Compound & Space group & Theory & Cell volume per atom [Å3/atom] & measured \\
\hline
KUO(PO4) & C2/c & r²SCAN+U & 15.7 & - \\
monoclinic KNiRhS$_{3}$ & P2$_{1}$/m & r²SCAN & 20.1 & - \\
cubic CaYCu$_{2}$ & Fm$\bar{3}$m & r²SCAN & 21.0 & - \\
Y10Sn4C3 & I4/mmm & r²SCAN & 24.5 & - \\
monoclinic BaIr$_{2}$Sb$_{2}$ & P2$_{1}$/m & r²SCAN & 23.2 & - \\
type IV KGdP$_{4}$O$_{12}$ & - & r²SCAN & 13.5 & volume = 13.55 Å³/atom (293 K, diffraction) \\
triclinic RbP$_{15}$ & P$\bar{1}$ & r²SCAN+rVV10 & 23.7 & - \\
monoclinic CaVSi$_{2}$O$_{7}$ & C2 & r²SCAN+U & 11.2 & - \\
NiNpMoO6 & P-31c & r²SCAN+U & 11.6 & - \\
monoclinic LiCrP$_{2}$O$_{7}$ (lithium chromium pyrophosphate) & P2$_{1}$ & r²SCAN+U & 11.4 & volume = 11.38 Å³/atom (296 K, diffraction) \\
tetragonal CaCoGa$_{5}$ & P4/mmm & r²SCAN & 17.1 & - \\
rhombohedral Ba$_{2}$Pd$_{6}$AlB & R$\bar{3}$m & r²SCAN & 19.6 & - \\